Calculated properties

[PBEsol] CuInF4 in C2/m, biaxially strained by -2.4% in the (001) plane: V/N = 14 Å3/atom
[PBEsol] BaHfGeCl in R3m: V/N = 26 Å3/atom
[SevenNet-l3i5 (machine-learned potential)] Ba2ScTaO6 in P4/mmm: V/N = 14 Å3/atom
[SevenNet-0 (machine-learned potential)] Ag2CuSn in P3m1, at 7.5 gigapascals: V/N = 17 Å3/atom
[PET-MAD-S 1.6 (machine-learned potential)] Ru3Al in Immm: V/N = 14 Å3/atom
[PET-MAD-S 1.6 (machine-learned potential)] AlB4N5 in R3m: V/N = 7 Å3/atom
[LDA] In2GaP2As in I-4m2: V/N = 24 Å3/atom
[PET-OMat-S (machine-learned potential)] Ca2TiCrO6 in P4/mmm: V/N = 11 Å3/atom
[PBEsol] PdCoOS in R3m, uniaxially strained by -2.4% along [0001]: V/N = 12 Å3/atom
[r2SCAN+rVV10] ordered HfS1.75Se0.25 in P3m1, biaxially strained by -1.5% in the (0001) plane: V/N = 22 Å3/atom
[PBE] cubic SrVO3, biaxially strained by -1% in the (110) plane: V/N = 11 Å3/atom [experiment: unstrained SrVO3 (Pm-3m): volume 11.32 Å³/atom (diffraction)]
[PET-MAD-S 1.6 (machine-learned potential)] Ti3Mo5 in C2/m: V/N = 16 Å3/atom